Calculations on monoclinic O2BrF in #9 (2 GPa) with DD-RSH-CAM yield a calculated band gap of 6.3 eV.

Calculations on monoclinic HfS3 in #11 (uniaxial [010] strain of +1%, laterally clamped) with HSE06+D3 yield a calculated band gap of 2.0 eV. Measurements on unstrained HfS3 (P21/m) find a band gap of 1.95 eV.

With mBEEF, we obtain for tetragonal NiPdCo2Fe6 in #99 a calculated band gap of 0.0 eV.

With HSE, we obtain for triclinic Ca2Se3 in #2 a calculated band gap of 1.7 eV.